Within HSE06+D3, hafnium trisulphide (space group P2₁/m, no. 11) (under uniaxial strain of +3% in the [100] direction) (remark: without LO-TO splitting) is found to have a highest optical phonon frequency at Γ of 554 cm⁻¹. In experiments on unstrained HfS3 (monoclinic P2_1/m, P21/m), the highest zone-centre phonon is 524 cm⁻¹ (single crystal, 300 K, Raman). Cd₃Se₂Te (space group P3m1, no. 156) (-1.5% (0001) biaxial strain) was studied in HSE (remark: without LO-TO splitting), where its highest optical phonon frequency at Γ equals 199 cm⁻¹. HfTiZnIn (space group P4mm, no. 99) was studied in GGA-PBEsol (remark: without LO-TO splitting), where its highest optical phonon frequency at Γ equals 229 cm⁻¹. BaO₄Br₂ (space group Ccce, no. 68) was studied in MACE-MPA-0+D3(BJ) (machine-learned potential) (remark: without LO-TO splitting), where its highest optical phonon frequency at Γ equals 718 cm⁻¹. Y3Sc2InN6 (space group C2/m) was studied in PET-MAD-S 1.6 (machine-learned potential) (remark: without LO-TO splitting), where its highest optical phonon frequency at Γ equals 587 cm⁻¹. Within MACE-MPA-0 (machine-learned potential), CaSnWO₆ (space group P312, no. 149) (remark: without LO-TO splitting) is found to have a highest optical phonon frequency at Γ of 745 cm⁻¹. Within r²SCAN, AgCuCdSnTe₄ (space group I4̄, no. 82) (keeping the AgCuZnSnTe₄ lattice) (remark: without LO-TO splitting) is found to have a highest optical phonon frequency at Γ of 197 cm⁻¹. Within DFT-LDA, W₄CuGa (space group I422, no. 97) (remark: without LO-TO splitting) is found to have a highest optical phonon frequency at Γ of 334 cm⁻¹. Within PET-MAD-S 1.6 (machine-learned potential), KAgF₂ (space group P6₃/mmc, no. 194) (remark: without LO-TO splitting) is found to have a highest optical phonon frequency at Γ of 317 cm⁻¹. Within HISS, BaTiAs₂ (space group P6₃/mmc, no. 194) ((0001) biaxial strain, ε∥ = +3.6%, ε⊥ = 0) (remark: without LO-TO splitting) is found to have a highest optical phonon frequency at Γ of 261 cm⁻¹. Mg₂Zn₃S₃Te₂ (space group R3m, no. 160) (under uniaxial strain of +1% in the [11̄00] direction) was studied in r²SCAN (remark: without LO-TO splitting), where its highest optical phonon frequency at Γ equals 365 cm⁻¹. AlInAsBi (space group Pmm2, no. 25) (keeping the AlInSbBi lattice) was studied in GGA-PBEsol (remark: without LO-TO splitting), where its highest optical phonon frequency at Γ equals 272 cm⁻¹. rock-salt scandium monosulphide (space group Fm3̄m, no. 225) (ε = +3.6% along [110], all other strain components zero) was studied in HSEsol (remark: without LO-TO splitting), where its highest optical phonon frequency at Γ equals 345 cm⁻¹. Within GGA-PBEsol, rhombohedral barium metatitanate (+1.6% (0001) biaxial strain) (remark: without LO-TO splitting) is found to have a highest optical phonon frequency at Γ of 510 cm⁻¹. Experiment gives unstrained BaTiO3 (R3m) a highest zone-centre phonon of 522 cm⁻¹ (single crystal, Raman scattering). Within PET-OMat-S (machine-learned potential), Sc3Si (space group P63/mmc) (remark: without LO-TO splitting) is found to have a highest optical phonon frequency at Γ of 276 cm⁻¹. La2InGa3Al4 (space group Amm2) (-1.6% uniaxial strain along [001]) was studied in SevenNet-l3i5 (machine-learned potential) (remark: without LO-TO splitting), where its highest optical phonon frequency at Γ equals 275 cm⁻¹. Within PET-OMAD-S (machine-learned potential), Zr₂TiCu (space group P4/mmm, no. 123) (remark: without LO-TO splitting) is found to have a highest optical phonon frequency at Γ of 228 cm⁻¹. Within GGA-PBEsol, Ni₃In₂Se₂ shandite (-0.75% (112̄0) biaxial strain) (remark: without LO-TO splitting) is found to have a highest optical phonon frequency at Γ of 341 cm⁻¹. Within GGA-PBEsol, cubic pyrochlore calcium pyrotantalate (external pressure of 5 GPa) (remark: without LO-TO splitting) is found to have a highest optical phonon frequency at Γ of 926 cm⁻¹. Ta₂Nb₂AsP₃ (space group Pmm2, no. 25) was studied in PET-OMat-S (machine-learned potential) (remark: without LO-TO splitting), where its highest optical phonon frequency at Γ equals 379 cm⁻¹. germanium carbide (space group R3̄m, no. 166) was studied in GGA-PBEsol (remark: without LO-TO splitting), where its highest optical phonon frequency at Γ equals 951 cm⁻¹. Ca2RuIrGaSi (space group Pmm2) (+4.5% shear strain between [010] and [100]) was studied in GGA-PBEsol (remark: without LO-TO splitting), where its highest optical phonon frequency at Γ equals 365 cm⁻¹. Within GGA-PBEsol, Ga₆PSb₅ (space group Pmm2, no. 25) (remark: without LO-TO splitting) is found to have a highest optical phonon frequency at Γ of 333 cm⁻¹. YAl2GaN4 (space group Pmm2) was studied in PET-OMAD-S (machine-learned potential) (remark: without LO-TO splitting), where its highest optical phonon frequency at Γ equals 696 cm⁻¹. Within PET-OMAD-S (machine-learned potential), BaCaAu2Ag2 (space group P-3m1) (remark: without LO-TO splitting) is found to have a highest optical phonon frequency at Γ of 176 cm⁻¹. YRu₂Ge₂ (space group I4/mmm, no. 139) (keeping the CaRu₂Ge₂ lattice) was studied in r²SCAN (remark: without LO-TO splitting), where its highest optical phonon frequency at Γ equals 286 cm⁻¹. Within HSE, Sr₂Pd (space group I4/mmm, no. 139) (remark: without LO-TO splitting) is found to have a highest optical phonon frequency at Γ of 132 cm⁻¹. Within GGA-PBEsol, In3AlAs2Sb2 (space group P3m1) (at 6 GPa) (remark: without LO-TO splitting) is found to have a highest optical phonon frequency at Γ of 357 cm⁻¹. Within r²SCAN, HfNbRuZn (space group I4/mmm, no. 139) (under +3.38% shear between [001] and [110]) (remark: without LO-TO splitting) is found to have a highest optical phonon frequency at Γ of 219 cm⁻¹. TiRu₂RhAl₂ (space group Cmmm, no. 65) was studied in r²SCAN (remark: without LO-TO splitting), where its highest optical phonon frequency at Γ equals 348 cm⁻¹. C49 zirconium disilicide (ε = +3% along [100], all other strain components zero) was studied in r²SCAN (remark: without LO-TO splitting), where its highest optical phonon frequency at Γ equals 434 cm⁻¹. NiAs-type SnCu (space group P63/mmc) (+2.4% biaxial strain in the (10-10) plane) was studied in HSE (remark: without LO-TO splitting), where its highest optical phonon frequency at Γ equals 199 cm⁻¹.